DFT results

Co4Ir3 (space group Immm); PBEsol; a: 2.606 Å; b: 3.544 Å; unit cell dimension c: 18.02 Å; D_calc: 16.20 g/cc; avg. NN distance rNN: 2.529 Å; shortest bond length from Co to its first coordination sphere: 2.511 Å
YCu2BiO2Se2 (space group Cmm2), at 5 GPa; r²SCAN; a: 5.451 Å; b: 16.31 Å; unit cell dimension c: 8.632 Å; D_calc: 7.983 g/cc; avg. NN distance rNN: 2.360 Å; shortest bond length from Y to its first coordination sphere: 2.246 Å
Ca6W2N6O (space group R-3), at 3 GPa; r²SCAN; a: 7.302 Å; unit cell dimension c: 15.40 Å; D_calc: 4.961 g/cc; avg. NN distance rNN: 2.099 Å; shortest bond length from W to its first coordination sphere: 1.847 Å; maximum distance from W to its first-shell neighbors: 1.847 Å
Ti7C2N5 (space group C2/m), at 8 GPa; r²SCAN; a: 9.912 Å; b: 2.990 Å; unit cell dimension c: 8.973 Å; D_calc: 5.387 g/cc; avg. NN distance rNN: 2.098 Å; shortest bond length from N to its first coordination sphere: 2.094 Å
TaSbRh6 (space group P4/mmm); r²SCAN; a: 3.894 Å; unit cell dimension c: 7.804 Å; D_calc: 12.91 g/cc; avg. NN distance rNN: 2.720 Å; shortest bond length from Rh to its first coordination sphere: 2.709 Å; maximum distance from Rh to its first-shell neighbors: 2.804 Å
Be3Pb3S2Se4 (space group Cm), -0.75% uniaxial strain along [010]; r²SCAN; a: 15.24 Å; b: 3.811 Å; unit cell dimension c: 10.35 Å; D_calc: 5.682 g/cc; avg. NN distance rNN: 2.333 Å; shortest bond length from Pb to its first coordination sphere: 2.682 Å
InPd2Ti2Sb (space group Ama2), at 2.5 GPa; HSE06; a: 8.637 Å; b: 8.639 Å; unit cell dimension c: 12.25 Å; D_calc: 7.923 g/cc; avg. NN distance rNN: 2.627 Å; average of the 4 shortest interatomic distances from the In site: 2.667 Å
CuNi2Ti3 (space group P-3m1); r²SCAN; a: 4.208 Å; unit cell dimension c: 5.369 Å; D_calc: 6.546 g/cc; avg. NN distance rNN: 2.535 Å
W2NbS3Te3 (space group Cm); r2SCAN+D3(BJ); a: 13.60 Å; b: 3.415 Å; unit cell dimension c: 10.46 Å; D_calc: 7.663 g/cc; avg. NN distance rNN: 2.504 Å; conventional unit cell angle β: 123.0 °
Cd6S2SeTe3 (space group P3m1), +2% uniaxial strain along [0001]; HSE06; a: 4.404 Å; unit cell dimension c: 22.22 Å; D_calc: 5.342 g/cc; avg. NN distance rNN: 2.664 Å; shortest bond length from Se to its first coordination sphere: 2.674 Å; maximum distance from Se to its first-shell neighbors: 2.692 Å
VNbO5 (space group P4/nmm); r²SCAN; a: 6.773 Å; unit cell dimension c: 4.087 Å; D_calc: 3.965 g/cc; avg. NN distance rNN: 1.727 Å
GeH8 (space group I-4m2), at 1 GPa; HSE06+D3 (remark: doubtful: two programs disagree under rev-vdW-DF2); a: 5.110 Å; unit cell dimension c: 7.113 Å
AlPt7 (space group Fm-3m); r²SCAN; a: 7.839 Å; D_calc: 19.20 g/cc; avg. NN distance rNN: 2.771 Å; shortest bond length from Pt to its first coordination sphere: 2.771 Å; maximum distance from Pt to its first-shell neighbors: 2.771 Å
Sn2CdPb5Se8 (space group Cm); r²SCAN; a: 28.10 Å; b: 4.302 Å; unit cell dimension c: 7.494 Å; D_calc: 7.424 g/cc; avg. NN distance rNN: 2.957 Å; conventional unit cell angle β: 94.93 °
MgVGaO4 (space group Imma); r²SCAN; a: 5.819 Å; b: 5.881 Å; unit cell dimension c: 8.400 Å; D_calc: 4.829 g/cc; avg. NN distance rNN: 1.915 Å
Cu2GeSe3 (space group Cc); r²SCAN; a: 6.786 Å; b: 11.82 Å; unit cell dimension c: 6.828 Å; D_calc: 5.606 g/cc; avg. NN distance rNN: 2.385 Å; conventional unit cell angle β: 109.2 ° [observed: a = 6.77, b = 11.862, c = 6.771 Å (single crystal, 293 K, single-crystal X-ray diffraction, on the paper's own axes); Cu2GeSe3 (Imm2): density 5.57 g/cm³]